DFT results

When SrHfO3 (Pnma) is measured, the band gap is 6.1 eV (film, spectroscopic ellipsometry). According to HSE06, tetragonal strontium hafnium oxide (I4/mcm) (+4.5% isotropic strain within the (100) plane) has a calculated min. direct gap of 5.098 eV.
According to r2SCAN, Na2CdSiSe4 (I-42m) has a direction-averaged hole mass mh (harmonic mean) of 0.926 m_0.
At the r2SCAN level, WIr (P4/mmm) shows a DOS within ~0.2 eV of EF of 0.410 states/eV per atom, an average Fermi velocity of 8.064 10⁵ m/s, a modulus of rigidity (Hill average) of 206.8 GPa, an E_VRH of 521.1 GPa, a single-crystal elastic constant C11 of 739.2 GPa and a single-crystal elastic constant C12 of 106.8 GPa.
According to PBEsol, LaCuO (P4/nmm) has a lowest optical-branch frequency at the BZ center (negative for an imaginary mode) of -48.36 cm-1.
At the rVV10 level, PtSnS₃Se (Cm) (uniaxial [001] strain of +2%) shows a lowest optical-branch frequency at the BZ center (negative for an imaginary mode) of 84.68 cm-1.
According to PBEsol, RaCu2Cl6 (Immm) has a bulk modulus B0 of 37 GPa.
At the r2SCAN50 level, CdCaCs₂P₂ (P-4m2) shows a calculated min. direct gap of 3.905 eV.
According to HSE06, Au₂WNb (Pmmm) has a DOS within ~0.2 eV of EF of 0.694 states/eV per atom and an average Fermi velocity of 5.343 10⁵ m/s.
At the HSE06 level, Al₇As₆Sb (R3m) shows a calculated VBM–CBM gap of 1.1 eV.
According to PET-OMat-S (machine-learned potential), HgPb₃Se₄ (P4/mmm) (remark: without LO-TO splitting) has a highest Γ-point phonon frequency of 147 cm-1.
According to r2SCAN, PbCaSeO₆ (P312) has a lowest optical-branch frequency at the BZ center (negative for an imaginary mode) of 74.20 cm-1, an average electronic part of the relative permittivity of 3.950, a n_avg (long-wavelength limit, mean over directions) of 1.987 and a ne − no of -0.311.
At the r2SCAN level, ordered K₁.₅Na₀.₅Te₂O₅ (Pm) (remark: doubtful: two programs disagree under PBEsol) shows a unit-cell edge length c of 9.126 Å and a β (conventional cell) of 106.2 °.
According to r2SCAN, InZn₂Ca (P4/mmm) has a calculated VBM–CBM gap of 0.0 eV.
According to r2SCAN, PdAg (P4/mmm) (superlattice period 3 + 3) has a cell volume per atom of 16 Å³/atom.
According to HSE06, Na2InScSeS3 (Pm) has a calculated VBM–CBM gap of 2.0 eV.
At the PBEsol level, SnCdCu₂TeS₃ (Cm) shows a cell volume per atom of 23 Å³/atom.
According to HSE06, ordered In₂S₀.₅Se₀.₅ (C2/m) (+1% isotropic strain within the (001) plane) (remark: without LO-TO splitting) has a highest Γ-point phonon frequency of 168 cm-1.
At the BEEF-vdW level, In₂Rh (Fm-3m) (using the AuIn₂ cell parameters) (remark: without LO-TO splitting) shows a highest Γ-point phonon frequency of 94 cm-1.
According to r2SCANh+SOC, ordered MgSe₀.₈Te₀.₂ (R3m) has a cell volume per atom of 28 Å³/atom.
According to rSCAN, NaRb₂P (P6₃/mmc) (+1.5% isotropic strain within the (0001) plane) has a cell volume per atom of 34 Å³/atom.
At the PBEsol level, ordered Cs₀.₅K₀.₅LiTe (P4mm) shows a static relative permittivity of 9.
At the PET-OMat-S (machine-learned potential) level, VGeAs (I4mm) shows a modulus of rigidity (Hill average) of 99.03 GPa, an E_VRH of 233.3 GPa, a single-crystal elastic constant C11 of 226.1 GPa, a single-crystal elastic constant C12 of 76.19 GPa, a single-crystal elastic constant C13 of 56.82 GPa and a single-crystal elastic constant C33 of 255.0 GPa.
According to HSE06, Fe₄ZrMg (F-43m) has a calculated VBM–CBM gap of 0.0 eV.
At the HSE06 level, Al₂Cs₂P₂S (C2/m) (+1% isotropic strain within the (001) plane) shows a calculated min. direct gap of 2.846 eV, a ΔE vs. the undeformed cell of 1.383 meV/atom and an average in-plane normal stress (+ tensile, − compressive) of 0.773 GPa.